Relaxed structures from a DFT study of interstitial Mn in BaTiO3 (P4mm)

They can include metastable forms and reference structures, such as a clean host or a free molecule. Learned potentials proposed many of the starting structures, and made any amorphous part.

A periodic cell (Ba12MnO36Ti12, charge +3, atomic moments summing to 3.8 μB), relaxed in r2SCAN with forces of up to 0.12 eV/Å left:
61
Lattice="-3.972 -7.944 -4.1134 3.972 -7.944 4.1134 -7.944 3.972 4.1134" pbc="T T T"
Ti -6.063 -5.881 -2.185
O -2.027 -11.888 -2.031
O -3.975 -9.799 -1.996
O -5.84 -7.942 -1.978
Mn -3.979 -7.942 -2.019
O -2.124 -7.942 -1.973
O -3.984 -6.085 -1.963
O -7.929 -5.983 -2.022
O -2.036 -3.998 -2.021
Ba -3.987 -11.865 -0.017
Ba -0.061 -7.934 -0.018
Ba -7.972 -3.972 -0.036
Ba -3.994 -4.018 -0.011
O -1.986 -13.904 0.108
O -5.938 -9.897 0.121
O -9.944 -5.948 0.09
O -5.956 -2.008 0.125
O -1.985 -1.978 0.104
O -2.005 -9.925 0.178
O -5.974 -5.955 0.172
O -2.001 -5.952 0.174
Ba -3.975 -7.92 0.55
Ti -5.992 -9.944 1.95
Ti -9.864 -6.04 1.912
Ti -2.081 -2.063 1.934
Ti -9.874 -1.907 1.929
Ti -1.98 -9.949 2.005
O 1.928 -7.94 2.018
Ti -5.986 -5.919 2.005
Ti -1.943 -5.943 2.013
Ti -5.979 -2.001 1.951
O -5.942 -11.914 2.058
O -1.965 -11.947 2.126
O -0.002 -9.956 2.124
O -7.995 -5.922 2.113
O 0.005 -5.926 2.103
O -5.979 -3.946 2.138
O -1.953 -3.933 2.117
O -7.985 -1.998 2.088
O -3.959 -1.965 2.096
O -5.962 0.001 2.081
O -3.966 -9.947 2.169
O -5.995 -7.931 2.166
O -1.955 -7.937 2.177
O -3.984 -5.917 2.176
Ba -7.973 -7.964 4.066
Ba -3.981 -7.932 4.123
Ba 0.001 -7.947 4.072
Ba -3.992 -3.971 4.056
Ba -7.962 0.023 4.058
Ba -3.946 -0.005 4.078
O -6.004 -9.953 4.229
O -6.024 -5.964 4.203
O -1.956 -5.946 4.196
O -5.994 -1.95 4.184
Ti -6.049 -5.964 6.019
Ti -2.01 -6.012 6.021
Ti -6.016 -1.976 6.003
O -3.979 -5.994 6.134
O -3.999 -1.96 6.152
Ba -4.01 -3.991 7.722

A periodic cell (Ba12MnO36Ti12, charge +1), relaxed in r2SCAN:
61
Lattice="-3.972 -7.944 -4.1134 3.972 -7.944 4.1134 -7.944 3.972 4.1134" pbc="T T T"
Ti -6.046 -5.951 -2.18
O -2.026 -11.894 -2.034
O -3.969 -9.766 -1.994
O -5.861 -7.935 -1.967
Mn -3.827 -7.916 -2.044
O -3.994 -6.078 -1.978
O -7.93 -5.988 -2.026
O -2.034 -3.978 -2.028
Ba -7.967 -3.979 -0.054
Ba -3.985 -11.87 -0.025
Ba -0.052 -11.942 -0.047
Ba -0.045 -7.934 0.016
Ba -3.998 -4.008 -0.008
O -1.997 -13.91 0.099
O -5.948 -9.905 0.127
O -9.95 -5.939 0.08
O -5.951 -2.009 0.117
O -1.991 -1.974 0.092
O -2.008 -9.921 0.164
O -5.971 -5.957 0.178
O -2.003 -5.957 0.152
Ba -4.01 -7.92 0.529
Ti -9.936 -5.929 1.917
Ti -9.951 -2.041 1.937
Ti -2.077 -1.984 1.942
Ti -1.989 -9.957 2.003
Ti -6.01 -9.939 1.964
O 1.905 -7.934 2.002
Ti -6.056 -5.913 2.02
Ti -1.992 -5.92 2.008
Ti -6.033 -1.987 1.96
O -1.963 -11.957 2.118
O -0.014 -9.963 2.113
O -7.947 -5.974 2.112
O -0.002 -5.92 2.097
O -9.804 -3.981 2.135
O -5.978 -3.951 2.134
O -1.945 -3.918 2.11
O -3.944 -1.954 2.099
O -7.932 -1.949 2.083
O -5.94 0.014 2.079
O -3.966 -9.968 2.164
O -5.998 -7.958 2.185
O -1.955 -7.944 2.176
O -3.94 -5.901 2.181
Ba -4.002 -7.956 4.125
Ba -0.007 -7.952 4.058
Ba -4.005 -3.959 4.054
Ba -7.986 0.023 4.054
Ba -3.981 0.007 4.091
O -6.008 -9.975 4.214
O -6.018 -5.973 4.191
O -1.952 -5.947 4.188
O -5.997 -1.943 4.17
Ti -6.047 -6.024 6.024
Ti -2.012 -6 6.02
Ti -6.039 -1.939 6.008
O -3.975 -6.011 6.116
O -3.995 -1.955 6.141
O -1.967 -3.984 6.156
Ba -4.047 -3.995 7.708

A periodic cell (Ba12MnO36Ti12, charge +1, atomic moments summing to 2 μB), relaxed in r2SCAN with forces of up to 0.23 eV/Å left:
61
Lattice="-3.972 -7.944 -4.1134 3.972 -7.944 4.1134 -7.944 3.972 4.1134" pbc="T T T"
Ti -6.018 -5.906 -2.185
O -2.012 -11.891 -2.041
O -3.959 -9.84 -2.002
Mn -3.969 -7.95 -2.032
O -5.862 -7.944 -1.997
O -2.075 -7.947 -1.986
O -3.973 -6.058 -1.97
O -7.909 -5.99 -2.025
O -2.025 -3.999 -2.033
Ba -3.964 -11.865 -0.018
Ba -7.902 -7.947 -0.037
Ba -0.049 -7.936 -0.019
Ba -7.954 -3.978 -0.038
Ba -3.976 -4.023 -0.008
O -1.974 -13.9 0.096
O -5.927 -9.903 0.117
O -9.924 -5.955 0.078
O -5.937 -2.014 0.115
O -1.973 -1.99 0.089
O -1.981 -9.934 0.178
O -5.961 -5.957 0.171
O -1.976 -5.948 0.169
Ba -3.953 -7.92 0.568
Ti -9.876 -6.018 1.912
Ti -2.044 -2.043 1.934
Ti -9.881 -1.936 1.929
O -5.918 -11.93 2.039
Ti -1.948 -9.953 2.017
Ti -5.967 -9.931 1.957
O 1.921 -7.943 2
Ti -5.989 -5.908 2.015
Ti -1.934 -5.935 2.022
Ti -5.965 -1.989 1.962
O -1.956 -11.954 2.124
O 0.009 -9.972 2.126
O -7.978 -5.934 2.11
O 0.021 -5.92 2.106
O -5.97 -3.955 2.134
O -1.939 -3.933 2.118
O -7.969 -1.997 2.083
O -3.938 -1.973 2.093
O -5.942 -0.003 2.077
O -3.952 -9.968 2.178
O -5.993 -7.948 2.173
O -1.918 -7.942 2.186
O -3.948 -5.9 2.189
Ba -7.964 -7.969 4.065
Ba 0.029 -7.956 4.074
Ba -3.961 -7.942 4.118
Ba -3.976 -3.966 4.054
Ba -7.954 0.021 4.054
O -5.987 -9.958 4.216
O -6.008 -5.973 4.19
O -1.933 -5.952 4.187
O -5.98 -1.95 4.166
Ti -6.013 -5.981 6.021
Ti -1.973 -5.999 6.025
Ti -5.997 -1.966 6.003
O -3.975 -6.019 6.118
O -3.989 -1.949 6.136
Ba -3.998 -3.99 7.699

A periodic cell (Ba12MnO36Ti12, charge +2, atomic moments summing to 2.9 μB), relaxed in r2SCAN with forces of up to 0.16 eV/Å left:
61
Lattice="-3.972 -7.944 -4.1134 3.972 -7.944 4.1134 -7.944 3.972 4.1134" pbc="T T T"
Ti -6.039 -5.902 -2.189
O -2.026 -11.883 -2.035
O -3.976 -9.834 -2.005
O -5.877 -7.942 -1.988
Mn -3.986 -7.943 -2.027
O -2.093 -7.94 -1.982
O -3.983 -6.053 -1.972
O -7.926 -5.985 -2.025
O -2.035 -3.997 -2.028
Ba -3.98 -11.861 -0.018
Ba -0.071 -7.934 -0.021
Ba -7.973 -3.98 -0.035
Ba -3.989 -4.025 -0.009
O -1.993 -13.895 0.099
O -5.942 -9.898 0.131
O -9.938 -5.955 0.081
O -5.953 -2.012 0.128
O -1.993 -1.989 0.093
O -1.997 -9.932 0.19
O -5.979 -5.951 0.184
O -1.993 -5.945 0.186
Ba -3.966 -7.92 0.564
Ti -9.89 -6.017 1.908
Ti -2.059 -2.041 1.929
Ti -9.898 -1.932 1.923
O -5.931 -11.92 2.045
Ti -1.975 -9.955 2.016
Ti -5.987 -9.935 1.956
O 1.91 -7.938 2.006
Ti -5.995 -5.914 2.014
Ti -1.944 -5.933 2.023
Ti -5.978 -1.995 1.958
O -1.968 -11.95 2.132
O 0 -9.967 2.127
O -7.999 -5.925 2.113
O 0.005 -5.917 2.106
O -5.988 -3.945 2.143
O -1.957 -3.93 2.126
O -7.983 -1.995 2.084
O -3.959 -1.972 2.098
O -5.955 -0.001 2.081
O -3.967 -9.963 2.18
O -6.009 -7.936 2.177
O -1.934 -7.937 2.194
O -3.985 -5.896 2.193
Ba -7.984 -7.966 4.066
Ba 0.013 -7.952 4.079
Ba -3.981 -7.941 4.117
Ba -3.992 -3.962 4.066
Ba -7.971 0.023 4.055
Ba -3.945 0.001 4.078
O -6 -9.95 4.217
O -6.028 -5.967 4.202
O -1.95 -5.947 4.195
O -5.998 -1.946 4.178
Ti -6.043 -5.974 6.021
Ti -1.997 -6.003 6.023
Ti -6.015 -1.966 6.002
O -3.977 -6.015 6.117
O -4.004 -1.947 6.139
Ba -4.013 -3.989 7.703

A periodic cell (Ba26MnO78Ti26, charge +3, atomic moments summing to 3.8 μB), relaxed in r2SCAN:
131
Lattice="11.9159 3.972 0 0 11.9159 -4.1134 3.972 0 12.3402" pbc="T T T"
Ti 2.079 9.84 -2.158
Ti 9.953 9.892 -2.156
Ti 9.844 13.805 -2.172
Ti 6.006 9.939 -2.145
O 1.956 7.977 -1.992
O 5.945 7.966 -1.991
O 11.914 9.938 -1.994
O 3.941 9.97 -1.995
O 7.944 9.956 -2
O 1.855 11.916 -1.954
O 5.962 11.932 -1.989
O 9.958 11.947 -1.996
O 7.966 13.926 -2.005
O 11.908 14.029 -1.964
Ba 7.936 3.973 -0.052
Ba 3.983 3.985 -0.049
Ba 3.978 7.943 -0.011
Ba 11.914 7.939 -0.041
Ba 7.919 7.956 -0.04
Ba 3.959 11.912 0.012
Ba 7.928 11.908 -0.007
Ba 11.913 11.94 0
O 1.978 1.974 0.128
O 5.954 1.98 0.131
O 5.959 5.949 0.119
O 9.942 5.946 0.107
O 1.98 5.954 0.128
O 5.952 9.926 0.118
O 9.932 9.93 0.12
O 1.975 9.933 0.174
O 9.932 13.907 0.174
Ti 9.832 6.043 1.937
Ti 5.955 1.983 1.961
Ti 2.069 2.076 1.952
Ti 5.899 5.948 1.957
Ti 1.953 5.991 1.96
Ti 2.022 9.896 2.019
Ti 5.967 9.917 1.96
Ti 9.923 9.96 1.953
Ti 9.882 13.878 2.015
O 3.951 1.955 2.116
O 1.957 3.937 2.118
O 5.953 3.95 2.115
O 10.056 3.969 2.145
Mn 11.914 3.971 2.109
O 11.917 5.828 2.147
O 3.975 5.925 2.104
O 7.976 5.912 2.104
O 1.994 7.911 2.125
O 5.97 7.912 2.102
O 9.96 7.907 2.109
O 3.981 9.898 2.125
O 7.956 9.901 2.1
O 11.919 9.915 2.111
O 5.957 11.903 2.103
O 9.92 11.887 2.126
O 7.938 13.881 2.125
O 11.914 13.865 2.184
O 13.927 15.879 2.19
Ba 3.981 11.906 4.043
Ba 3.981 3.973 4.106
Ba 7.959 3.973 4.117
Ba 3.985 7.917 4.092
Ba 7.944 7.928 4.086
Ba 11.91 7.924 4.121
Ba 7.935 11.895 4.09
Ba 11.898 11.895 4.097
O 5.961 1.985 4.232
O 5.968 5.948 4.225
O 5.98 9.901 4.19
O 9.926 9.911 4.231
O 13.902 9.913 4.229
O 9.909 13.881 4.241
O 13.897 13.859 4.205
O 1.978 1.981 4.286
O 9.937 5.947 4.287
Ba 11.915 3.976 4.687
Ti 5.99 9.87 6.018
Ti 13.865 13.847 6.027
Ti 5.961 1.98 6.071
Ti 5.951 5.934 6.062
Ti 9.885 6.009 6.129
Ti 13.938 6.007 6.13
Ti 9.927 9.935 6.062
Ti 13.898 9.923 6.061
O 5.986 11.93 6.149
Ti 9.91 13.894 6.068
O 3.983 1.998 6.239
O 5.97 3.978 6.216
O 3.979 5.966 6.219
O 7.935 5.97 6.244
O 5.97 7.948 6.21
O 9.915 7.953 6.246
O 13.915 7.958 6.242
O 3.978 9.899 6.152
O 7.941 9.923 6.212
O 11.915 9.923 6.221
O 9.917 11.913 6.228
O 13.893 11.912 6.218
O 11.917 13.89 6.214
O 9.903 3.962 6.304
O 11.912 5.986 6.302
Ba 3.973 11.908 7.723
Ba 3.985 3.984 8.196
Ba 7.948 3.983 8.204
Ba 3.978 7.94 8.175
Ba 7.948 7.944 8.198
Ba 11.9 7.961 8.203
Ba 7.939 11.906 8.177
Ba 11.898 11.894 8.174
O 5.978 2.006 8.309
Ba 11.899 3.973 8.277
O 13.9 5.996 8.324
O 13.91 13.906 8.343
O 5.954 5.971 8.358
O 9.909 5.98 8.363
O 5.945 9.942 8.352
O 9.92 9.941 8.363
O 13.906 9.942 8.359
Ti 5.986 1.994 10.127
Ti 13.863 5.982 10.145
Ti 5.952 5.919 10.186
Ti 9.905 5.97 10.194
O 3.981 2.023 10.272
O 7.942 2.001 10.336
O 5.964 3.989 10.329
O 9.932 3.979 10.339
O 13.876 3.979 10.263
O 7.934 5.981 10.349
O 11.92 5.983 10.327
O 13.896 7.963 10.335

A periodic cell (Ba26MnO78Ti26, charge +2, atomic moments summing to 2.9 μB), relaxed in r2SCAN:
131
Lattice="11.9159 3.972 0 0 11.9159 -4.1134 3.972 0 12.3402" pbc="T T T"
Ti 2.049 9.869 -2.165
Ti 9.941 9.909 -2.151
Ti 9.863 13.832 -2.178
Ti 5.983 9.943 -2.14
O 1.956 7.977 -1.991
O 5.941 7.968 -1.987
O 11.91 9.942 -1.991
O 3.938 9.968 -1.994
O 7.939 9.959 -1.996
O 1.882 11.918 -1.959
O 5.955 11.934 -1.986
O 9.95 11.949 -1.995
O 7.962 13.924 -2.006
O 11.907 14 -1.966
Ba 3.977 3.985 -0.04
Ba 7.939 3.972 -0.048
Ba 3.968 7.947 -0.012
Ba 11.912 7.939 -0.04
Ba 7.92 7.957 -0.033
Ba 3.945 11.915 0.008
Ba 7.93 11.915 -0.009
Ba 11.909 11.947 0
O 1.98 1.982 0.118
O 5.95 1.981 0.13
O 1.976 5.955 0.127
O 5.958 5.95 0.118
O 9.932 5.953 0.095
O 5.945 9.929 0.118
O 9.93 9.932 0.119
O 1.979 9.928 0.186
O 9.921 13.901 0.184
Ti 2.042 2.054 1.943
Ti 9.855 6.018 1.926
Ti 5.95 1.986 1.964
Ti 5.912 5.949 1.957
Ti 1.955 5.98 1.961
Ti 2.016 9.894 2.026
Ti 5.961 9.921 1.962
Ti 9.922 9.95 1.954
Ti 9.881 13.876 2.02
O 3.947 1.962 2.114
O 1.958 3.939 2.116
O 5.953 3.954 2.115
O 10.023 3.971 2.14
Mn 11.911 3.971 2.104
O 3.974 5.925 2.104
O 7.971 5.918 2.101
O 11.912 5.858 2.141
O 1.996 7.908 2.13
O 5.967 7.914 2.101
O 9.952 7.909 2.105
O 3.982 9.896 2.133
O 7.95 9.902 2.098
O 11.915 9.912 2.112
O 5.951 11.905 2.106
O 9.914 11.883 2.131
O 7.93 13.878 2.129
O 11.91 13.849 2.195
O 13.94 15.882 2.203
Ba 3.975 3.97 4.101
Ba 7.965 3.973 4.112
Ba 3.981 7.915 4.091
Ba 7.947 7.925 4.08
Ba 11.907 7.914 4.115
Ba 3.98 11.909 4.056
Ba 7.933 11.896 4.09
Ba 11.895 11.889 4.096
O 5.956 1.988 4.233
O 5.967 5.949 4.224
O 5.982 9.899 4.187
O 9.924 9.908 4.232
O 13.898 9.911 4.231
O 9.904 13.88 4.244
O 13.892 13.857 4.206
O 1.982 1.989 4.298
O 9.925 5.956 4.3
Ba 11.911 3.975 4.697
Ti 5.987 9.872 6.017
Ti 13.862 13.848 6.03
Ti 5.958 1.983 6.075
Ti 5.951 5.937 6.063
Ti 9.884 6.009 6.136
Ti 13.934 6.006 6.138
O 3.975 9.881 6.141
Ti 9.923 9.932 6.066
Ti 13.894 9.921 6.065
O 6.001 11.929 6.138
Ti 9.908 13.895 6.073
O 3.983 2.004 6.247
O 5.967 3.981 6.217
O 3.975 5.971 6.219
O 5.97 7.947 6.209
O 13.915 7.965 6.25
O 7.939 9.921 6.214
O 11.909 9.924 6.226
O 9.911 11.913 6.231
O 13.884 11.911 6.22
O 11.91 13.886 6.215
O 9.88 3.963 6.314
O 7.927 5.976 6.251
O 11.907 6.006 6.314
O 9.907 7.958 6.255
Ba 3.971 11.912 7.704
Ba 3.981 3.993 8.201
Ba 7.939 3.987 8.208
Ba 3.972 7.949 8.179
Ba 7.938 7.95 8.208
Ba 11.895 7.968 8.211
Ba 7.929 11.91 8.183
Ba 11.893 11.9 8.186
O 5.978 2.011 8.309
Ba 11.895 3.974 8.267
O 13.894 6.002 8.325
O 5.947 9.937 8.344
O 13.901 13.902 8.334
O 5.949 5.978 8.36
O 9.903 5.983 8.367
O 9.912 9.944 8.366
O 13.901 9.949 8.36
Ti 5.983 2.003 10.13
Ti 13.86 5.989 10.148
Ti 5.946 5.937 10.191
Ti 9.904 5.972 10.2
O 3.976 2.042 10.262
O 7.941 2.007 10.339
O 5.964 3.992 10.331
O 9.929 3.979 10.341
O 13.853 3.98 10.252
O 11.911 5.989 10.329
O 13.887 7.968 10.337
O 7.932 5.983 10.354

A periodic cell (Ba12MnO36Ti12, charge +3, net moment 4 μB), relaxed in HSE06:
61
Lattice="-3.972 -7.944 -4.1134 3.972 -7.944 4.1134 -7.944 3.972 4.1134" pbc="T T T"
Ti -6.069 -5.875 -2.213
O -2.026 -11.88 -2.033
O -3.972 -9.793 -1.998
O -5.833 -7.941 -1.983
Mn -3.978 -7.942 -2.012
O -2.127 -7.94 -1.975
O -3.98 -6.092 -1.963
O -7.918 -5.986 -2.02
O -2.036 -4.003 -2.025
Ba -7.973 -3.971 -0.059
Ba -3.991 -11.859 -0.029
Ba -0.067 -7.933 -0.033
Ba -3.994 -4.027 -0.025
O -1.993 -13.896 0.125
O -9.935 -5.955 0.108
O -1.992 -1.989 0.122
O -5.936 -9.893 0.158
O -2.004 -9.925 0.213
O -5.973 -5.955 0.21
O -1.999 -5.952 0.211
O -5.953 -2.013 0.153
Ba -3.976 -7.915 0.576
Ti -5.998 -9.946 1.937
Ti -9.859 -6.046 1.886
Ti -2.089 -2.071 1.907
Ti -5.98 -2.003 1.93
Ti -9.869 -1.899 1.901
Ti -1.978 -9.953 1.989
O 1.935 -7.94 2.025
Ti -5.992 -5.909 1.992
Ti -1.936 -5.939 1.997
O -1.963 -11.951 2.13
O -5.95 -11.91 2.067
O 0.003 -9.956 2.128
O -8.001 -5.919 2.117
O 0.007 -5.926 2.109
O -5.982 -3.942 2.144
O -1.952 -3.926 2.126
O -7.986 -1.999 2.089
O -3.952 -1.966 2.1
O -5.961 0.003 2.081
O -3.958 -9.941 2.171
O -5.99 -7.93 2.167
O -1.958 -7.933 2.18
O -3.985 -5.921 2.182
Ba -7.975 -7.965 4.043
Ba -3.995 -3.975 4.037
Ba -7.966 0.023 4.038
Ba -0.001 -7.95 4.058
Ba -3.981 -7.93 4.116
Ba -3.943 -0.008 4.063
O -5.998 -9.947 4.245
O -6.031 -5.965 4.229
O -1.952 -5.948 4.221
O -5.997 -1.949 4.211
Ti -6.061 -5.965 6.001
Ti -2.01 -6.018 6
Ti -6.023 -1.975 5.984
O -3.971 -5.988 6.139
O -3.998 -1.969 6.162
Ba -4.014 -3.997 7.704

A periodic cell (Ba12MnO36Ti12, charge +2, net moment 3 μB), relaxed in HSE06 with forces of up to 0.15 eV/Å left:
61
Lattice="-3.972 -7.944 -4.1134 3.972 -7.944 4.1134 -7.944 3.972 4.1134" pbc="T T T"
Ti -6.041 -5.902 -2.212
O -2.023 -11.881 -2.036
O -3.972 -9.835 -2
O -5.876 -7.942 -1.985
Mn -3.982 -7.944 -2.016
O -2.089 -7.939 -1.98
O -3.98 -6.051 -1.968
O -7.92 -5.983 -2.02
O -2.031 -4 -2.029
Ba -7.977 -3.978 -0.054
Ba -3.978 -11.853 -0.028
Ba -0.078 -7.93 -0.035
Ba -3.986 -4.032 -0.024
O -1.997 -13.89 0.123
O -9.933 -5.96 0.103
O -1.996 -1.996 0.118
O -5.939 -9.897 0.162
O -1.995 -9.933 0.221
O -5.979 -5.948 0.217
O -1.991 -5.943 0.217
O -5.952 -2.015 0.153
Ba -3.963 -7.915 0.572
Ti -5.992 -9.937 1.938
Ti -9.891 -6.019 1.884
Ti -5.981 -1.996 1.936
Ti -2.062 -2.042 1.907
Ti -9.901 -1.933 1.899
Ti -1.975 -9.961 1.996
O 1.914 -7.938 2.009
Ti -6.003 -5.91 1.997
Ti -1.943 -5.929 2.002
O -1.967 -11.952 2.139
O -5.938 -11.919 2.052
O 0.003 -9.967 2.132
O -8 -5.925 2.12
O 0.008 -5.915 2.113
O -5.987 -3.944 2.149
O -1.957 -3.926 2.135
O -7.982 -1.99 2.086
O -3.954 -1.976 2.103
O -5.955 0 2.079
O -3.963 -9.953 2.183
O -6 -7.935 2.177
O -1.941 -7.935 2.196
O -3.983 -5.904 2.198
Ba -7.988 -7.97 4.044
Ba -3.997 -3.964 4.043
Ba -7.974 0.026 4.037
Ba 0.015 -7.953 4.061
Ba -3.982 -7.937 4.111
Ba -3.941 -0.002 4.061
O -5.996 -9.945 4.239
O -6.035 -5.97 4.227
O -1.947 -5.95 4.219
O -6.003 -1.943 4.204
Ti -6.051 -5.978 6.001
Ti -1.996 -6.006 6
Ti -6.021 -1.965 5.982
O -3.971 -6.01 6.122
O -4.002 -1.955 6.147
Ba -4.018 -3.991 7.683

A periodic cell (Ba12MnO36Ti12, charge +1, net moment 2 μB), relaxed in HSE06 with forces of up to 0.10 eV/Å left:
61
Lattice="-3.972 -7.944 -4.1134 3.972 -7.944 4.1134 -7.944 3.972 4.1134" pbc="T T T"
Ti -6.012 -5.9 -2.217
O -3.944 -9.838 -2.006
Mn -3.966 -7.951 -2.019
O -2.081 -7.954 -1.986
O -5.856 -7.943 -2.001
O -3.985 -6.062 -1.962
O -7.894 -5.965 -2.018
O -2.044 -3.995 -2.038
Ba -3.959 -11.844 -0.029
Ba -7.874 -7.948 -0.048
Ba -0.076 -7.944 -0.033
Ba -7.944 -3.966 -0.047
Ba -3.983 -4.026 -0.023
O -1.985 -13.887 0.111
O -9.918 -5.957 0.077
O -5.93 -2.023 0.108
O -1.974 -2.002 0.099
O -5.919 -9.903 0.159
O -1.979 -9.938 0.238
O -5.959 -5.97 0.216
O -1.982 -5.944 0.222
Ba -3.949 -7.917 0.58
Ti -9.876 -6.024 1.866
Ti -2.048 -2.041 1.902
Ti -9.879 -1.942 1.889
Ti -1.939 -9.956 2.033
Ti -5.958 -9.932 1.952
O 1.923 -7.93 1.992
Ti -5.987 -5.876 2.012
Ti -1.933 -5.917 2.014
Ti -5.955 -1.989 1.961
O -1.941 -11.963 2.134
O -5.926 -11.902 2.062
O 0.02 -9.96 2.13
O -8.007 -5.951 2.112
O 0.033 -5.924 2.105
O -1.921 -3.94 2.127
O 1.951 -3.94 2.057
O -8.043 -2 2.088
O -3.876 -1.978 2.105
O -5.937 0.078 2.079
O -3.952 -9.96 2.181
O -5.983 -7.987 2.185
O -1.92 -7.94 2.194
O -3.938 -5.921 2.209
O -5.983 -4.034 2.158
Ba -7.971 -7.969 4.036
Ba -3.961 -3.968 4.045
Ba -7.965 0.023 4.029
Ba -3.946 -7.952 4.124
Ba 0.026 -7.961 4.059
O -5.998 -9.954 4.217
O -6.024 -5.986 4.21
O -1.922 -5.934 4.214
O -5.992 -1.946 4.166
Ti -6.009 -5.994 5.994
Ti -1.949 -6.02 6.013
Ti -6.004 -1.975 5.961
O -4.007 -5.998 6.114
O -4.02 -1.959 6.132
Ba -4.007 -3.988 7.671

A periodic cell (Ba12MnO36Ti12, charge +1), relaxed in HSE06 with forces of up to 0.17 eV/Å left:
61
Lattice="-3.972 -7.944 -4.1134 3.972 -7.944 4.1134 -7.944 3.972 4.1134" pbc="T T T"
Ti -6.022 -5.941 -2.19
Mn -3.861 -7.907 -2.068
O -2.001 -11.913 -2.021
O -3.96 -9.912 -1.993
O -5.887 -7.935 -1.976
O -7.917 -5.97 -2.016
O -3.99 -5.919 -1.984
O -2.003 -3.947 -2.018
Ba -7.974 -3.973 -0.067
Ba -0.035 -7.935 -0.004
Ba -4.009 -3.979 -0.017
O -1.986 -13.91 0.129
O -5.94 -9.913 0.149
O -9.953 -5.942 0.125
O -5.959 -1.997 0.146
O -1.982 -1.971 0.119
O -2.016 -9.91 0.169
O -5.959 -5.959 0.188
O -2.017 -5.974 0.157
Ba -4.032 -7.928 0.376
Ti -6.018 -9.943 1.943
Ti -9.981 -5.947 1.918
Ti -10.006 -2.039 1.932
Ti -6.051 -1.987 1.945
Ti -2.061 -2.001 1.927
Ti -2.015 -9.947 1.964
Ti -6.064 -5.919 1.988
Ti -2.018 -5.936 1.969
O -5.957 -11.915 2.09
O -1.991 -11.924 2.114
O -7.938 -9.929 2.074
O -3.962 -9.928 2.135
O -0.003 -9.94 2.105
O -5.948 -7.956 2.138
O -1.987 -7.944 2.137
O 1.976 -7.929 2.06
O -7.932 -5.973 2.116
O -3.931 -5.954 2.146
O 0.015 -5.943 2.093
O -9.827 -3.98 2.113
O -5.964 -3.961 2.134
O -1.967 -3.95 2.105
O -7.92 -1.962 2.095
O -3.918 -1.965 2.107
O -5.947 0.021 2.091
Ba -7.984 -7.954 4.045
Ba -0.021 -7.953 4.049
Ba -4.004 -3.971 4.044
Ba -7.985 0.006 4.042
Ba -4.012 -7.957 4.104
Ba -0.019 -3.954 4.078
Ba -3.988 0.01 4.069
O -6.007 -9.962 4.248
O -5.998 -5.965 4.219
O -1.963 -5.954 4.223
O -5.98 -1.957 4.21
Ti -6.048 -6.016 6.017
Ti -2.022 -5.991 6.014
Ti -6.037 -1.954 6.006
O -3.954 -5.963 6.167
Ba -4.043 -3.995 7.848

A periodic cell (Ba12MnO36Ti12, charge +1, net moment 2 μB), relaxed in HSE06 with forces of up to 0.20 eV/Å left:
61
Lattice="-3.972 -7.944 -4.1134 3.972 -7.944 4.1134 -7.944 3.972 4.1134" pbc="T T T"
Ti -6.038 -5.908 -2.217
O -2.013 -11.886 -2.028
O -3.959 -9.84 -2.014
O -5.861 -7.953 -1.999
O -2.06 -8.014 -1.972
Mn -3.953 -7.934 -2.026
O -7.914 -5.982 -2.012
O -4.053 -6.04 -1.953
Ba -7.986 -3.966 -0.056
Ba -3.991 -11.852 -0.031
Ba -0.079 -7.936 -0.02
Ba -4.011 -4.02 -0.021
O -2.008 -13.888 0.112
O -9.926 -5.974 0.101
O -5.935 -2.015 0.137
O -1.991 -1.985 0.097
O -5.93 -9.898 0.176
O -1.999 -9.941 0.217
O -5.984 -5.955 0.232
O -1.991 -5.942 0.176
Ba -4.006 -7.922 0.565
Ti -9.924 -6.02 1.884
Ti -9.951 -1.986 1.919
Ti -6.046 -1.991 1.94
Ti -2.078 -2.035 1.902
Ti -1.99 -9.962 2.001
O -7.949 -9.896 2.039
Ti -6.021 -9.935 1.976
O 1.919 -7.896 2.011
Ti -6.073 -5.897 2.016
Ti -1.989 -5.919 1.993
O -5.923 -11.921 2.061
O -1.975 -11.948 2.134
O 1.947 -11.852 2.08
O -0.007 -9.938 2.122
O -7.977 -5.939 2.126
O 0.022 -5.908 2.085
O -1.937 -3.926 2.117
O -7.889 -1.976 2.08
O -3.91 -1.973 2.106
O -5.924 0.015 2.063
O -3.94 -9.951 2.182
O -5.993 -7.938 2.187
O -1.945 -7.923 2.169
O -3.91 -5.904 2.188
O -5.959 -3.967 2.153
Ba -0.007 -7.952 4.05
Ba -7.978 0.02 4.021
Ba -7.981 -7.98 4.054
Ba -4.004 -7.952 4.121
Ba -3.994 -3.961 4.051
Ba -3.947 -0.008 4.053
O -6.006 -9.964 4.193
O -6.023 -5.954 4.206
O -1.923 -5.946 4.202
O -5.986 -1.934 4.185
Ti -6.068 -6.034 6.005
Ti -2 -6.009 5.991
Ti -6.052 -1.978 5.979
O -3.933 -5.993 6.116
Ba -4.026 -3.996 7.687
